formula & space group & system & functional & volume [Å³ per atom] & observed \\
\hline
MoPdPt & No. 65 & - & PET-OMat-S (machine-learned potential) & 15.3 & - \\
BaRhCoSn2 & No. 129 & - & DFT (r2SCAN) & 22.4 & - \\
wolframite-type magnesium wolframate & No. 13 & - & SCAN & 10.9 & volume 10.98 Å³/atom (diffraction) \\
Pb3P2Se6 & No. 147 & - & hybrid DFT (HSE06) & 28.9 & - \\
SrCd2As2 & No. 164 & uniaxial strain ∥ [0001]: -0.8% & DFT (PBEsol) & 25.0 & - \\
ordered Sb2AsTe0.5S1.5 & No. 8 & uniaxial strain ∥ [010]: +0.8% & HSE06+D3 & 25.8 & - \\
Cu2ZrTe3 & No. 11 & - & r²SCAN+D3(BJ) & 25.7 & - \\
Au4In3Sn3Sb2 & R3m & - & hybrid DFT (HSE06) & 25.1 & - \\
Ta5W3 & No. 155 & uniaxial strain ∥ [0001]: -1% & DFT (PBEsol) & 17.2 & - \\
MgGeH6 & R-3 & - & WC & 8.7 & - \\
Ca2ZnWO6 & R3 & - & MACE-MPA-0 (machine-learned potential) & 12.5 & - \\
ScV2 & No. 191 & biaxial ε∥ = +1%, (0001) plane & DFT (r2SCAN) & 16.6 & - \\
Ni2CuIn4 & No. 166 & - & DFT (PBEsol) & 18.4 & - \\
Ca2Pd6Ga & No. 12 & uniaxial strain ∥ [100]: -1% & DFT (PBEsol) & 17.6 & - \\
Ta2Co & No. 140 & biaxial ε∥ = +1%, (110) plane & DFT (PBEsol) & 15.2 & unstrained Ta2Co (I4/mcm): volume 15.49 Å³/atom (diffraction) \\
TaNb2WTe8 & P-6m2 & - & rev-vdW-DF2 & 26.4 & - \\